A Ru atom occupying a Ge lattice site (RuGe) in wurtzite-derived magnesium germanium nitride (1/8 substitution) was studied in HISS, where its computed widest gap near the Fermi level equals 3.118 eV and its computed gap between filled and empty levels equals 3.118 eV. In experiments on MgGeN2 (Pna21), the band gap is 4.28 eV (film, optical transmittance).
Within HISS, a neutral vacancy on the Tl sublattice (VTl) in CaTl<sub>2</sub>O<sub>4</sub> (#63) (cell size N<sub>atoms</sub> = 42) is found to have a computed gap between filled and empty levels of 0.000 eV, a net spin moment of the cell of 3 μB and a largest spin moment on one atom of 0.889 μB.
Within HISS, a neutral vacancy on the Al sublattice (VAl) in AlAsSe<sub>3</sub> (#12) (cell size N<sub>atoms</sub> = 30) is found to have a computed widest gap near the Fermi level of 1.012 eV, a computed gap between filled and empty levels of 0.548 eV, a net spin moment of the cell of 1 μB and a largest spin moment on one atom of 0.295 μB.
Within HSE06, Ga<sub>3</sub>AlP<sub>3</sub>Sb (#38) is found to have a computed widest gap near the Fermi level of 0.831 eV and a computed gap between filled and empty levels of 0.831 eV.
IrPd<sub>2</sub>AgO<sub>6</sub> (#146) was studied in r2SCAN, where its volume equals 11.8 Å³ per atom.
Within HSE06, Cu<sub>3</sub>In (#194) is found to have a density of states within about 0.2 eV of the Fermi level of 0.233 states/eV per atom.
K<sub>5</sub>H<sub>4</sub>F (#71) was studied in HISS, where its computed smallest direct gap equals 5.291 eV and its hole mass (harmonic mean over directions) equals 1.807 m_e.
the (100) Si<sub>2</sub>CSn surface (#42) (film 5.5 angstroms in thickness) was studied in r2SCAN+SOC, where its electron affinity equals 4.59 eV.
Within r2SCAN+rVV10, the (110) surface of HfMnIr2 (Fm-3m) (6.7 Å film) is found to have a net magnetic moment of 1.09 μB per atom.
the (110) NiTeO<sub>4</sub> surface (#74) (film 6.4 angstroms in thickness) was studied in PBEsol (remark: not the ground state), where its electron affinity equals 5.56 eV.
A Zn atom occupying an In lattice site (ZnIn) in InSnSb (#156) (1/9 substitution) was studied in optB88-vdW (remark: doubtful: it includes the strain energy of another functional's geometry), where its substitution energy equals 0.30 eV.
Within PET-MAD-S 1.6 (machine-learned potential), FrKScAgCl<sub>6</sub> (#216) (remark: doubtful: the cell and its end members may not have kept one structure) is found to have an energy of mixing from Fr2ScAgCl6 and K2ScAgCl6 in the Fm-3m structure of -7.301 meV/atom.
BaMnWO6 (P312) was studied in PBEsol, where its elastic constant C33 equals 115.8 GPa, its elastic constant C44 equals 33.96 GPa, its largest spin moment on one atom equals 2.522 μB, its Poisson's ratio (Hill average) equals 0.323, its longitudinal speed of sound in a polycrystal equals 5.047 km/s and its transverse speed of sound in a polycrystal equals 2.582 km/s.
Rb<sub>2</sub>MgCl<sub>2</sub>Br<sub>2</sub> (#139) was studied in HSEsol, where its computed smallest direct gap equals 5.511 eV.
Within HSE06, the (110) surface of FeCo2Pt5Ni2 (P2/m) (4.6 Å film) is found to have a density of states within about 0.2 eV of the Fermi level of 0.269 states/eV per atom, a spin polarisation near the Fermi level of -27.61 % and a largest spin moment on one atom of 3.669 μB.
Within TM, TiGeN2O (Cc) (remark: doubtful) is found to have a mean electron effective mass of 2.14 electron masses.
Cd<sub>5</sub>ZnSe<sub>4</sub>Te<sub>2</sub> (#156) was studied in HSE06, where its computed widest gap near the Fermi level equals 0.830 eV and its computed gap between filled and empty levels equals 0.830 eV.
the (100) SnGe<sub>4</sub>C surface (#119) (H-terminated 5.7 Å slab) was studied in HSE06, where its electron affinity equals 3.75 eV.
Within r2SCAN+D3(BJ), a Si atom occupying a S lattice site (SiS) (site 1 of 3) in wurtzite-stannite copper zinc germanium sulfide (1/16 substitution) (remark: doubtful: it includes the strain energy of another functional's geometry) is found to have a substitution energy of 2.83 eV.
the (010) Sr<sub>2</sub>Ag<sub>2</sub>ZrS<sub>5</sub> surface (#12) (film 7.7 angstroms in thickness) was studied in PBEsol, where its computed smallest direct gap equals 1.875 eV.
Within WC, orthorhombic silver indium selenide (remark: doubtful: it includes the strain energy of another functional's geometry) is found to have a formation energy of -0.34 eV per atom. Experimentally, AgInSe2 (I-42d) has a formation enthalpy of -241.8 kJ/mol.
the (11-20) Sc<sub>4</sub>PtNi<sub>3</sub> surface (#166) (film 6.7 angstroms in thickness) was studied in r2SCAN+rVV10 (remark: doubtful: it includes the strain energy of another functional's geometry), where its surface energy equals 1.65 J/m².
Within RS-DDH, a neutral Li self-interstitial (Li<sub>i</sub>) in Li<sub>2</sub>MnTeO<sub>6</sub> (#5) (cell size N<sub>atoms</sub> = 30) is found to have a computed gap between filled and empty levels of 1.664 eV, a net spin moment of the cell of 8 μB and a largest spin moment on one atom of 2.909 μB.
the (100) Pb<sub>2</sub>HgS<sub>3</sub> surface (#12) (film 12.0 angstroms in thickness) was studied in HISS+SOC, where its ionization potential equals 5.34 eV.
Within HSE06, Be substituting for In in Pd3In (Pm-3m) (1 in 8) is found to have a density of states within about 0.4 eV of the Fermi level of 0.555 states/eV per atom.
Within optB88-vdW, Sn substituting for Sb in Sc4CuC2Sb (P-6m2) (1 in 4) (remark: doubtful: the cells may differ in a second way, such as a distortion that only some of them made, so their differences needn't come from the stated change) is found to have a density of states within about 0.4 eV of the Fermi level of 0.503 states/eV per atom.
Within N12, D019 MoIr<sub>3</sub> (remark: doubtful: it includes the strain energy of another functional's geometry) is found to have a formation energy of -0.34 eV per atom.
Within sX-LDA, the (010) RbAuSeS<sub>2</sub> surface (#15) (film 12.4 angstroms in thickness) is found to have a computed smallest direct gap of 2.293 eV.
Within GAM, the (100) barium zincate surface (#33) (film 9.5 angstroms in thickness) (remark: doubtful: it includes the strain energy of another functional's geometry) is found to have a surface energy of 0.49 J/m².
Sn<sub>2</sub>GeSe<sub>6</sub> (#12) was studied in r2SCAN+D3(BJ), where its volume equals 25.3 Å³ per atom.
The (010) surface of Ba4SbBr5 (C2/m) (7.4 Å film) was studied in HSE06, where its mean distance to the nearest neighbour equals 3.189 Å, its distance between the film's outermost nuclei equals 5.925 Å and its shortest distance between two atoms equals 3.087 Å.
the (010) Cs<sub>2</sub>Cd<sub>2</sub>SPo<sub>2</sub> surface (#12) (film 11.8 angstroms in thickness) was studied in HSE06, where its electron affinity equals 2.85 eV.